DFT results

1. 1T-SnSe₂, under biaxial strain of -1.5% in the (0001) plane: SevenNet-0+D3(BJ) (machine-learned potential) atomic volume 24.6 A^3/atom [expt.: unstrained SnSe2 (P-3m1): volume 25.73 Å³/atom (diffraction)]
2. wurtzite-derived Zn₃WN₄: PBEsol atomic volume 12.1 A^3/atom